1. V2MoN3 (R32): HSE12s computed bandgap energy 0.00 eV
2. InAlSi2 (P4/mmm): DFT (LDA) cell volume per atom 17.9 Å³/atom
3. Ti2Ge3C5 (P3m1): DFT-PBEsol (remark: doubtful) conduction-band effective mass 1.08 mₑ
4. VPb2Cl6 (C2/m): DFT-r2SCAN reciprocal of the direction-averaged inverse hole effective mass 2.320 mₑ, largest local spin magnetic moment μ_spin 2.639 Bohr magnetons
5. SbB3P2As2 (P3m1): GFN1-xTB (tight binding) bulk modulus B0 133 GPa
6. BeCdHgSe3 (P3m1): PET-OMat-S (machine-learned potential) single-crystal elastic constant C44 18.00 GPa, νH 0.343, longitudinal acoustic velocity (polycrystalline average) 3.458 km s⁻¹, transverse sound velocity vt of the polycrystalline aggregate 1.689 km s⁻¹, ΘD (elastic) 191.2 K
7. AuAgBr6 (P312): r²SCAN-L cell volume per atom 27.9 Å³/atom
8. CaMgAu2Si (I-4m2), on the lattice of CaMgAu2Al: DFT-PBEsol intrinsic resistivity at 300 K 29.8 μΩ-cm
9. K3BrCl2F6 (C2/m): DFT-PBEsol (remark: doubtful) reciprocal of the direction-averaged inverse hole effective mass 3.420 mₑ
10. ZnSiAs2 (R3m): r²SCAN+rVV10 density of states within about 0.2 eV of the Fermi energy 0.105 states/eV per atom
11. Zr3C2 (P-3m1), under biaxial strain of -1.5% in the (11-20) plane: DFT-r2SCAN cell volume per atom 15.4 Å³/atom
12. Be3PbS3Se (P3m1): DFT-HSE06 computed minimum direct energy gap 1.294 eV
13. AgAl7 (Fm-3m): DFT-PBEsol cell volume per atom 16.2 Å³/atom
14. SrYNO (P4/mmm): DFT-r2SCAN E_f -2.36 eV per atom
15. Ni3B (R-3c): DFT-HSE06 bulk modulus B0 205 GPa
16. CrNiF6 (R-3): DFT-PBEsol cell volume per atom 11.4 Å³/atom
17. Ga4PAsSb2 (Amm2): PET-OMAD-S (machine-learned potential) isotropic shear modulus μ (Hill approximation) 34.00 GPa, VRH Young's modulus 85.54 GPa, νH 0.258, Vickers hardness HV from an empirical formula 5.134 GPa, longitudinal acoustic velocity (polycrystalline average) 4.447 km s⁻¹, transverse sound velocity vt of the polycrystalline aggregate 2.540 km s⁻¹
18. Ir2As2TeSe (P21): TPSS conduction-band effective mass 0.82 mₑ
19. Ti2Ru3Ni (R-3m): DFT-r2SCAN c-axis resistivity scaling figure of merit (ρ0λ) 10.90 10⁻¹⁶ Ω m²
20. chalcopyrite CuGaTe2 (I-42d), +3% [100] uniaxial strain, lateral dimensions fixed: DFT-HSE06 (remark: without LO-TO splitting) maximum zone-center phonon frequency (no LO-TO splitting) 202 cm⁻¹
21. MgZn2SeTe2 (P3m1), +1.2% uniaxial deformation along [0001]: PET-OMAD-S (machine-learned potential) Tr(κL)/3 at 300 K 6.545 W/(m K), lattice thermal conductivity κ⊥ (normal to c) at 300 K 6.509 W/(m K), c-axis κ_lat at 300 K 6.619 W/(m K), mean phonon thermal conductivity κph at 300 K, excluding phonon-isotope scattering 6.750 W/(m K)
22. Sc2Se3 (C2/m): PET-OMat-S (machine-learned potential) cell volume per atom 24.4 Å³/atom
23. Co4Pd5 (I4/mmm): DFT-PBEsol (remark: without LO-TO splitting) maximum zone-center phonon frequency (no LO-TO splitting) 240 cm⁻¹
24. AlInGa4PAs5 (Pmm2): DFT-PBEsol cell volume per atom 23.1 Å³/atom
25. MgCdSi2P4 (I-4): MS-B86bl E_f -0.34 eV per atom
26. Al2BAs3 (P3m1), at 3 GPa: MN12-SX computed bandgap energy 1.34 eV
27. BaCaBiTaO6 (Cm): SevenNet-0 (machine-learned potential) E_f -2.57 eV per atom
28. SrCaSn (F-43m): DFT-PBEsol (remark: without LO-TO splitting) maximum zone-center phonon frequency (no LO-TO splitting) 147 cm⁻¹
29. MgLa2HfO6 (R-3): DFT-HSE06 unit cell dimension a 5.728 Å, cell parameter along the c axis 13.78 Å, volumetric mass density 7.338 g/cc, mean NN distance 2.128 Å
30. ZrTi3S8 (R-3m), 1.5 GPa: DFT-HSE06 computed bandgap energy 0.32 eV
31. BaSr3Si8 (R32): PET-OMAD-S (machine-learned potential) bulk modulus B0 56 GPa
32. LiGaS2 (P-4m2): PET-MAD-S 1.6+D3(BJ) (machine-learned potential) cell volume per atom 19.4 Å³/atom [measured: LiGaS2 (Pna21): volume = 19.90 Å³/atom (diffraction)]